According to TPSS, CaIr2In2 [I4/mmm] has a volume of 21.8 Å³ per atom.
At the r2SCAN level, Rb2Ag2ZrSe4 [C222] (pressure: 4 GPa) shows a volume of 26.9 Å³ per atom.
According to MACE-MPA-0 (machine-learned potential), URh2Ga2 [Fmmm] has a volume of 18.0 Å³ per atom.
According to r²SCAN+D3(BJ), C22H12S2 [P21] (at 4 GPa) has a volume of 8.6 Å³ per atom. Experiment gives C22H12S2 (P21) at ambient pressure a volume of 10.66 Å³/atom (293 K, diffraction).
At the PBEsol level, CrPt7 [I4/mmm] (+1.5% uniaxial strain along [001]) shows a volume of 14.7 Å³ per atom.
According to rev-vdW-DF2, Co2S [Cmcm] has a volume of 13.8 Å³ per atom.
According to MACE-MPA-0 (machine-learned potential), La2BiAs [P4/mmm] has a volume of 33.4 Å³ per atom.
According to PBEsol, Au5Pd2Zn [I4/mmm] has a volume of 15.9 Å³ per atom.
According to PBEsol, Ca3Sc4O9 [R3] has a volume of 12.8 Å³ per atom.
At the vdW-DF2 level, Ca2TeF2 [P-3m1] ((11-20) in-plane biaxial strain of -0.5%) shows a volume of 22.1 Å³ per atom.
According to PET-OMat-S (machine-learned potential), Ti3Co3Ge2Si [P-62m] (under uniaxial strain of -1% in the [11-20] direction) has a volume of 13.4 Å³ per atom.
According to LDA, ordered Ge0.875Sn0.125 [P-43m] has a volume of 23.2 Å³ per atom.